r2SCAN meta-GGA predicts that YSc2Mg2 (Cmcm) has an E_f of 0.0 eV/atom.

HSE06 hybrid DFT predicts that PrSbO4 (P21/c) (remark: 4f levels left out) has a theoretical minimum direct band gap of 4.13 eV and a theoretical Eg (with SOC) of 4.10 eV.

As measured, Re24Ti5 (I-43m) has a volume of 15.28 Å³/atom (diffraction). r2SCAN meta-GGA predicts that alpha-Mn-type Re24Ti5 has a volume per atom of 15 Å³/atom.

r2SCAN meta-GGA predicts that Au2SrGe2 (I4/mmm) has an E_f of -0.5 eV/atom.

r²SCAN+rVV10 predicts that Sn2Ra3S7 (P21/c) has an E_f of -1.5 eV/atom.

r2SCAN meta-GGA predicts that GaRhTa (Pnma) has a total magnetic moment per atom of 0.0 μ_B/atom.

r²SCAN+rVV10 predicts that Ag3SiTe4 (I-42m) has a density ρ of 5.97 g cm⁻³, a formation energy with respect to competing phases of 30 meV atom⁻¹, an E_coh of 3.09 eV/atom and a density of states at the Fermi level of 0.74 per eV per atom.

r2SCAN meta-GGA gives TiBr (Fm-3m) (no spin) an E_f of 0.1 eV/atom.